[r2SCAN+D4] Sb2AsS2 (space group No. 12): formation energy from the elements = -0.22 eV atom⁻¹
[r2SCAN+rVV10 with independent particles and HSE06's gap] zinc indium gallium oxide (Zn4InGaO7) (space group No. 194): independent-particle electronic dielectric constant = 3.70, Abbe number V_d = 15.6, variation of the optical absorption onset with polarisation = 0.30 eV, photovoltaic efficiency limit for an absorber thickness of 500 nm = 5.9 %, abs. coeff. (589 nm) = 0.00 per μm
[r2SCAN+rVV10] PaO2Br (space group Cmcm): formation energy from the elements = -3.27 eV atom⁻¹
[r2SCAN+rVV10] Ca2Pd2Cd (space group Immm): formation energy from the elements = -0.65 eV atom⁻¹
[r²SCAN] BaGeTeS (space group Pmn21): net magnetic moment μ = 0.00 μB/atom
[isotropic Eliashberg theory in r2SCAN] rhodium dihydride (space group No. 225): isotropic Eliashberg T_c (r2SCAN) = 0.2 K
[HSE06+D3] diantimony trioxide (space group No. 11): net magnetic moment μ = 0.00 μB/atom
[G0W0 from r2SCAN (with r2SCAN's spin-orbit coupling added)] Mg2SiTe4 (space group No. 82): smallest direct bandgap in single-shot GW (G₀W₀) with spin–orbit effects = 2.68 eV, smallest vertical gap minus band gap by single-shot GW including spin-orbit effects = 0.22 eV
[GGA-PBEsol] LiMgSn intermetallic (space group No. 189): calculated density = 3.88 g/cc, Fermi-level density of states = 0.16 per eV per atom
[r²SCAN] cubic germanium monotelluride: calculated band gap = 0.19 eV [observed: GeTe (R3m): optical gap 0.8 eV (crystalline, approximate absorption edge, probably Burstein-shifted above the true gap)]
[r²SCAN] ThReBN (space group No. 129): formation energy from the elements = -0.98 eV atom⁻¹
[r2SCAN+rVV10] Li4ZnSi2 (space group R-3m): formation energy from the elements = -0.27 eV atom⁻¹
[r2SCAN+rVV10] dimagnesium nickel tetrahydride (space group No. 15): calculated density = 2.80 g/cc, E_hull (compound itself excluded from the hull) = -53 meV atom⁻¹, cohesion energy = 2.86 eV atom⁻¹ [observed: density 2.72 g/cm³]
[a learned potential, on a structure that the potential relaxed and DFT didn't] zirconium oxide sulfide (space group No. 129): V_MLIP (MLIP-relaxed geometry, not DFT-relaxed) = 13.46 Å³/atom, energy of formation ΔE_f from a machine-learned interatomic potential at the geometry optimized with that potential rather than DFT = -2.828 eV atom⁻¹, machine-learned force field energy above the hull of competing phases (MLFF-optimised geometry, not optimised by DFT) = -52 meV atom⁻¹ [observed: ZrOS (P213): volume 15.40 Å³/atom (diffraction)]
[r2SCAN+rVV10] defect chalcopyrite mercury gallium sulfide (space group No. 82): lowest optical phonon frequency at Γ = 57 cm^-1, highest phonon frequency at Γ with the non-analytical term correction = 392 cm^-1
[r2SCAN+rVV10] NiSi3P4 (space group P-43m): average volume per atom = 17.2 Å³/atom [observed: NiSi3P4 (I-42m): volume 17.22 Å³/atom (diffraction)]
[r²SCAN] AsPO4 (space group No. 8): calculated band gap = 4.64 eV
[GGA-PBEsol] cesium lanthanum telluride (CsLa2Te3) (space group No. 160): intrinsic (phonon-limited) resistivity along the easy transport direction at room temperature = 54.73 uOhm cm, maximum-to-minimum directional resistivity ratio = 68.86, ρ_ph(77 K) from Ziman's resistivity formula = 17.37 uOhm cm, temperature coefficient of resistivity (TCR) due to electron-phonon scattering at room temperature = 0.34 % per K, Drude scattering time τ at room temperature = 11.5 fs, ħω_p (PBEsol) = 2.29 eV
[r²SCAN] Ti4C3N (space group No. 139): net magnetic moment μ = 0.00 μB/atom
[HSE] magnesium thioindate (space group No. 74): formation energy from the elements = -0.96 eV atom⁻¹
[r²SCAN] disodium tellurite (space group No. 9): formation energy from the elements = -1.56 eV atom⁻¹ [observed: Na2TeO3 (P21/c): formation enthalpy -1003 kJ/mol]
[r2SCAN+D4] PtHf2Se4S2 (space group No. 156): vdW-corrected r2SCAN phonon thermal conductivity κ_ph in the direction of best heat conduction at room temperature = 26.6 W/(m K), Γ_4ph/Γ_total of heat-carrying phonons at room temperature (r2SCAN, BTE) = 7 %
[r²SCAN] BiInO3 (space group Pna21): calculated density = 8.72 g/cc, E_hull (compound itself excluded from the hull) = 29 meV atom⁻¹, cohesion energy = 4.18 eV atom⁻¹
[r2SCAN+rVV10] BaLa7Bi8 intermetallic (space group No. 166): calculated band gap = 0.00 eV